DFT results

Task: estimate the r2SCAN result for Nb3Mg5N8 in R-3m, no. 166.
Answer: volume 10.4 Å³ per atom

Q: What does r2SCAN give for alpha′-Ga2S3 in Cc, no. 9?
A: The volume is 21.8 Å³ per atom.
In experiments on it, the volume is 21.34 Å³/atom (294 K, diffraction).

Task: estimate the r2SCAN result for Cu5ZrSc4 in P4/mmm, no. 123.
Answer: volume 17.0 Å³ per atom

Task: estimate the r2SCAN result for Sc2Ni2Ge3 in Cmcm.
Answer: volume 15.7 Å³ per atom

Q: What does r²SCAN+rVV10 give for C3H7ClN6 in C2/m, no. 12?
A: The volume is 9.5 Å³ per atom.
Experimentally, it has a volume of 9.81 Å³/atom (diffraction).

Task: estimate the r2SCAN result for HfN in P63/mmc, no. 194.
Answer: volume 11.6 Å³ per atom
When HfN (Fm-3m) is measured, the volume is 11.53 Å³/atom (diffraction).

Q: What does r²SCAN+rVV10 give for BiDyTl2Se4 in P2/m, no. 10?
A: The volume is 29.0 Å³ per atom.

Q: What does r2SCAN give for Pt4Co3Mn in Pmma, no. 51?
A: The volume is 13.7 Å³ per atom.

Task: estimate the r2SCAN result for CoMg2Y2 in C2/c, no. 15.
Answer: volume 24.2 Å³ per atom

Task: estimate the r2SCAN result for PtV7 in I4/mmm, no. 139.
Answer: volume 13.3 Å³ per atom

Q: What does r2SCAN give for AuSr2Ba in R3m, no. 160?
A: The volume is 48.5 Å³ per atom.

Q: What does r2SCAN give for Sn3Ni3Mg2 in P63/mcm, no. 193?
A: The volume is 17.4 Å³ per atom.

Task: estimate the r²SCAN+rVV10 result for In2Cs3Sb3 in Cmcm, no. 63.
Answer: volume 39.2 Å³ per atom

Q: What does r2SCAN give for CuMn2Zr3 in P4/mmm, no. 123?
A: The volume is 18.5 Å³ per atom.

Task: estimate the r²SCAN+rVV10 result for SnUIn2Cl8 in P-1, no. 2.
Answer: volume 30.2 Å³ per atom

Q: What does r²SCAN+rVV10 give for C13H14BrNO in P-1, no. 2?
A: The volume is 9.5 Å³ per atom.

Task: estimate the r²SCAN+U+rVV10 result for VNpRbCl6 in P-31c, no. 163.
Answer: volume 31.4 Å³ per atom

Q: What does r²SCAN+rVV10 give for Laves phase Bi2Cs in Fd-3m, no. 227?
A: The volume is 37.9 Å³ per atom.

Q: What does r2SCAN give for Al6Co5 in Immm, no. 71?
A: The volume is 12.2 Å³ per atom.

Task: estimate the r²SCAN+rVV10 result for ordered FrBr0.375Cl0.625 in R-3m, no. 166.
Answer: volume 46.3 Å³ per atom

Task: estimate the r2SCAN result for CmCO in C2/m, no. 12.
Answer: volume 15.4 Å³ per atom

Task: estimate the r2SCAN result for Am2BaK2O7 in I4/mmm, no. 139.
Answer: volume 16.9 Å³ per atom

Task: estimate the r2SCAN result for CrIn2TeO8 in Cmmm, no. 65.
Answer: volume 11.7 Å³ per atom

Q: What does r2SCAN give for AlRuCoSc in F-43m, no. 216?
A: The volume is 14.2 Å³ per atom.